Compound, Space group, Case, measured, Functional, Volume [Å³ per atom]
rock-salt lead telluride, Fm-3m, +1.5% biaxial strain parallel to (001), unstrained PbTe (Fm-3m): volume = 33.73 Å³/atom (diffraction), GFN1-xTB (tight binding), 31.1